Simulation summary

| formula | symmetry | case | method | remark | result | lab value |
|---|---|---|---|---|---|---|
| wurtzite AlN | P63mc | +1% biaxial strain in the (0001) plane | PET-MAD-S 1.6 (machine-learned potential) | - | atomic volume 10.6 Å³ per atom | unstrained AlN (P63mc): volume 10.43 Å³/atom (diffraction) |
| Ge2CO6 | C222 | - | LDA | doubtful | hole effective mass (harmonic mean over directions) 2.812 m₀ | - |
| Sr2ZrTiO6 | I4/m | - | r2SCAN | - | computed Eg^dir 3.197 eV | - |
| SnSi3Ge4 | P3m1 | +3.6% biaxial strain in the (0001) plane | GFN1-xTB (tight binding) | - | strain energy per atom 25.35 meV per atom; average in-plane normal stress (+ tensile, − compressive) 4.223 GPa | - |
| ordered InP0.25As0.75 | R3m | +1.2% uniaxial deformation along [11-20] | PBEsol | - | strain energy per atom 0.876 meV per atom; uniaxial stress (tension positive) 0.874 GPa | - |
| CaGa2 | I4_1/amd | - | PBE | - | density of states at the Fermi level 0.511 states/eV per atom | - |
| LiAgNb2O6 | R3 | - | PBE | - | atomic volume 12.7 Å³ per atom | - |
| KLiNb2O6 | R3 | - | MACE-MPA-0+D3(BJ) (machine-learned potential) | - | atomic volume 12.7 Å³ per atom | - |